Simulation summary

DFT-PBEsol run on Sr2ZrSnO6 in No. 225 finished: lattice constant a = 8.186 Å, ρ = 5.826 g/cm³, average nearest-neighbor distance = 2.211 Å
PBE+D3(BJ) run on ordered MoS1.5Se0.5 in No. 156 finished: lattice constant a = 3.179 Å, lattice constant c = 12.23 Å, ρ = 5.696 g/cm³, average nearest-neighbor distance = 2.422 Å
DFT-PBEsol run on Al2PAs in Cm, +1% uniaxial strain along [100] finished: lattice constant a = 13.19 Å, unit cell dimension b = 3.938 Å, lattice constant c = 6.805 Å, ρ = 3.053 g/cm³, average nearest-neighbor distance = 2.395 Å, smallest first-neighbour distance of aluminum = 2.371 Å
r²SCAN+D3(BJ) run on NbW2MoS5Te3 in No. 6, (001) plane strained biaxially by -1% finished: lattice constant a = 5.704 Å, unit cell dimension b = 3.245 Å, lattice constant c = 13.40 Å, ρ = 7.361 g/cm³, average nearest-neighbor distance = 2.491 Å, smallest first-neighbour distance of niobium = 2.400 Å
DFT-r2SCAN run on Mg2Cd2SeTe3 in No. 8, ε_[001] = -0.8%, uniaxial finished: lattice constant a = 16.70 Å, unit cell dimension b = 4.538 Å, lattice constant c = 7.751 Å, ρ = 4.688 g/cm³, average nearest-neighbor distance = 2.713 Å, smallest first-neighbour distance of selenium = 2.636 Å
DFT-PBE run on GeTaCSn in Pmm2, at 20 GPa finished: lattice constant a = 3.028 Å, unit cell dimension b = 3.375 Å, lattice constant c = 6.616 Å, ρ = 9.441 g/cm³, average nearest-neighbor distance = 2.177 Å, smallest first-neighbour distance of tantalum = 2.013 Å
DFT-PBE run on B-phase VO2 finished: lattice constant a = 12.00 Å, unit cell dimension b = 3.712 Å, lattice constant c = 6.437 Å, ρ = 4.018 g/cm³, average nearest-neighbor distance = 1.811 Å, angle between the a and c axes of the conventional cell = 107.0 degrees [experiment: a = 12.093, b = 3.702, c = 6.433 Å (on the paper's own axes), density = 4.05 g/cm³ (VO2(B))]
DFT-r2SCAN run on CdZn2S3 in P3m1, -1.2% uniaxial strain along [1-100] finished: lattice constant a = 3.877 Å, lattice constant c = 19.46 Å, ρ = 4.409 g/cm³, average nearest-neighbor distance = 2.358 Å, smallest first-neighbour distance of sulfur = 2.318 Å, longest S–neighbour distance in the first coordination sphere = 2.529 Å
DFT-PBEsol run on AlIn2GaAs2Sb2 in Pmm2 finished: lattice constant a = 4.290 Å, unit cell dimension b = 8.663 Å, lattice constant c = 6.124 Å, ρ = 5.250 g/cm³, average nearest-neighbor distance = 2.579 Å
DFT-PBEsol run on Ni in No. 225 finished: lattice constant a = 3.463 Å, ρ = 9.389 g/cm³, average nearest-neighbor distance = 2.449 Å [experiment: a = 3.52 Å (cubic, 300 K), density = 8.902 g/cm³ (99.95% pure)]
DFT-PBEsol run on InGa2N3 in No. 156, ε_[1-100] = +1.2%, uniaxial finished: lattice constant a = 3.316 Å, lattice constant c = 8.114 Å, ρ = 6.419 g/cm³, average nearest-neighbor distance = 1.969 Å, smallest first-neighbour distance of nitrogen = 1.917 Å, longest N–neighbour distance in the first coordination sphere = 2.166 Å
DFT-PBEsol run on ordered W0.5Mo0.5Se2, two-dimensional crystal finished: lattice constant a = 3.271 Å, unit cell dimension b = 5.667 Å, average nearest-neighbor distance = 2.520 Å, out-of-plane distance between the outermost atoms = 3.340 Å